Q: What does r2SCAN+rVV10 give for tetragonal OsGd₂ (I4/mmm)?
A: The formation energy per atom is -0.13 eV/atom.

Task: estimate the r²SCAN result for trigonal Al₂Pt₃Ti₂Ge₂ (P3m1).
Answer: formation energy per atom -0.89 eV/atom

Q: What does HSE give for cubic Cd₂₆NaSe₂₆At (F4̄3m)?
A: The formation energy per atom is -0.76 eV/atom.

Q: What does r2SCAN+rVV10 give for HgSCl (P-3m1)?
A: The formation energy per atom is -0.22 eV/atom.

Q: What does r2SCAN+rVV10 give for rhombohedral VLi₂F₆ (R3̄)?
A: The formation energy per atom is -3.18 eV/atom.

Measurements on MgSiO3 (R-3) find a formation enthalpy of -1509 kJ/mol (akimotoite, 298 K).
Q: What does r²SCAN give for akimotoite (MgSiO₃) (R3̄)?
A: The formation energy per atom is -2.96 eV/atom.

Task: estimate the r²SCAN result for tetragonal GaCd₂AgO₄ (I4̄2m).
Answer: formation energy per atom -1.25 eV/atom

Q: What does r2SCAN+rVV10 give for monoclinic InKGe₄Se₆S₄ (C2)?
A: The formation energy per atom is -0.50 eV/atom.

Task: estimate the r²SCAN result for trigonal Ti₃AgS₆ (P3̄1m).
Answer: formation energy per atom -1.35 eV/atom

Task: estimate the r²SCAN result for Ni2TlPb2Bi4 (Pmn21).
Answer: formation energy per atom 0.01 eV/atom

Task: estimate the HSE result for PbSi2O5 (P21/c).
Answer: formation energy per atom -2.44 eV/atom

Task: estimate the r2SCAN+D4 result for monoclinic TaTiTe₄ (P2/m).
Answer: formation energy per atom -0.62 eV/atom

Q: What does r²SCAN give for tetragonal TiY₂N₂Se₂ (I4₁/acd)?
A: The formation energy per atom is -1.96 eV/atom.

Task: estimate the r²SCAN result for cubic Ga₃Lu₂La₃O₁₂ (Ia3̄d).
Answer: formation energy per atom -3.21 eV/atom

Q: What does HSEsol give for Ti2GeO6 (I41/amd)?
A: The formation energy per atom is -2.76 eV/atom.

Q: What does r2SCAN+rVV10 give for tetragonal AlGa₂Cs₃Te₆ (I4/mcm)?
A: The formation energy per atom is -0.90 eV/atom.

Q: What does r²SCAN give for orthorhombic GaIrLa (Pnma)?
A: The formation energy per atom is -0.85 eV/atom.

In the lab, RuSc (Pm-3m) shows a formation enthalpy of -89 kJ/mol, or -0.4612 eV/atom (powder, direct synthesis calorimetry).
Task: estimate the r²SCAN result for CsCl-type RuSc.
Answer: formation energy per atom -0.56 eV/atom

Task: estimate the r²SCAN result for Zr6GeSb (P-4).
Answer: formation energy per atom -0.58 eV/atom

Q: What does r²SCAN give for Hf4Zr2Sn3N4 (P-6m2) (no spin)?
A: The formation energy per atom is -1.24 eV/atom.

Task: estimate the r2SCAN+U result for orthorhombic Nb₂CuO₆ (Immm).
Answer: formation energy per atom -2.48 eV/atom

Task: estimate the r²SCAN result for orthorhombic ZnMgO₂ (Pna2₁).
Answer: formation energy per atom -2.24 eV/atom

Q: What does r²SCAN give for ScNbCo2Si2 (Pmn21)?
A: The formation energy per atom is -0.69 eV/atom.

Task: estimate the r²SCAN result for cubic GaZn₃Mo₂ (P4₁32).
Answer: formation energy per atom -0.04 eV/atom